Simulation summary

[LDA] LiZnCl3 (Cmc21), sheet, 1 layer: valence band maximum below the vacuum level = 7.96 eV
[r²SCAN] gamma-SrRh2As2, (101) slab, film thickness 11.4 Å: vacuum work function = 4.26 eV
[PBEsol] Na2AgTl3S6 (C2/m, #12): Debye temperature derived from elastic moduli = 230.2 K
[LDA] TiNbVIr (F-43m, #216), (110) slab, film thickness 8.7 Å: calculated E_g = 0.00 eV
[PBEsol] Hf2MoPd (P4/mmm), (110) surface, 4.7 Å film: calculated E_g = 0.00 eV
[HSE06] ScHfIr2 (I4/mmm, #139), (100) slab, film thickness 8.8 Å (remark: doubtful: it includes the strain energy of another functional's geometry): surface formation energy = 2.05 J/m2
[rVV10] HfSe3 (P21/m, #11), Cu dopant on a Se site (site 1 of 3), 1-in-24 replacement: mean density of states in a window of roughly ±0.4 eV centred on E_F = 0.155 states/eV per atom
[TM] Mo2As3 (P21/m, #11), (100) slab, film thickness 12.0 Å: vacuum work function = 5.07 eV
[PBEsol] ZrAu (P4/mmm, #123), Li dopant on an Au site, 1-in-16 replacement: energy of substitution = 1.25 eV
[r²SCAN] Ba3YSb2O9 (P-3m1): lattice parameter a = 5.985 angstrom, unit-cell parameter c = 7.308 angstrom
[LDA] K2PdF4 (C2/m, #12), (110) slab, film thickness 10.0 Å: calculated E_g = 1.98 eV
[PBEsol] Cu2CdSnTe4 (I-42m), Se substituting for Te, 1 in 16: energy of substitution = -0.26 eV
[HSE06] K2CdSn (Cmcm, #63), neutral Cd vacancy, 32-atom supercell: calculated gap between the highest occupied and lowest unoccupied levels = 0.000 eV
[LDA] Hf2TaSe6 (C2/m, #12): mean density of states in a window of roughly ±0.2 eV centred on E_F = 0.328 states/eV per atom
[WC] GeSe (R-3m, #166), 2D form, 1L nanosheet (remark: doubtful: it includes the strain energy of another functional's geometry): E_form = -0.12 eV atom⁻¹
[HSE06] Ti8Nb (I4/mmm, #139), (110) slab, film thickness 18.4 Å: vacuum work function = 3.98 eV
[HSE06] orthorhombic MgSiN2 (Pna21), Ru substituting for Si, 1 in 8: calculated width of the largest electronic gap close to E_F = 2.405 eV, calculated gap between the highest occupied and lowest unoccupied levels = 2.405 eV; vs lab value: undoped MgSiN2 (wurtzite-type superstructure, orthorhombic, Pna21): band gap = 5.6 eV (powder, X-ray absorption and emission spectroscopy)
[LAK] BiSeI (P21/m, #11): hole effective mass (harmonic mean over directions) = 1.690 m₀
[PBEsol] BaPbZr2O6 (Fm-3m, #225): calculated E_g = 2.93 eV
[PBEsol] Na2LiNb3Rh3In3 (Imm2, #44): isotropic shear modulus μ (Hill approximation) = 61.00 GPa, Hill Young's modulus E_H = 159.5 GPa, maximum zone-centre phonon frequency ω_max of the modelled cell = 410.6 cm-1, enthalpy of mixing ΔH_mix from the F-43m end members LiNbRhIn and NaNbRhIn = 4.642 meV/atom, polycrystalline Poisson's ratio ν (Hill average) = 0.308, aggregate compressional wave velocity V_P = 5.125 km s⁻¹
[r²SCAN] delta-AuSn (P63/mmc, #194), Y dopant on a Sn site, 25% Y doping: lattice parameter a = 4.421 angstrom, unit-cell parameter c = 5.543 angstrom, avg. dopant–NN distance (6 neighbors) = 2.924 angstrom, relative change in mean atomic volume = 1.962 %
[r²SCAN] CuMoO4-III (P-1, #2), Ti dopant on a Cu site, 1-in-4 replacement (remark: not the ground state): lattice parameter a = 4.648 angstrom, b = 4.886 angstrom, unit-cell parameter c = 5.749 angstrom, avg. dopant–NN distance (4 neighbors) = 1.911 angstrom, relative change in mean atomic volume = -2.264 %
[PBEsol] TaTi3Si2Ge2 (Pmm2, #25), Zr dopant on a Ta site, 1-in-4 replacement: energy of substitution = -0.68 eV
[HSEsol] stishovite (SiO2) (P42/mnm, #136), (001) slab, film thickness 9.4 Å (remark: doubtful: it includes the strain energy of another functional's geometry): surface formation energy = 3.15 J/m2; vs lab value: SiO2 (phase not stated): mean surface energy = 0.287 J/m² (surface free energy in vacuo)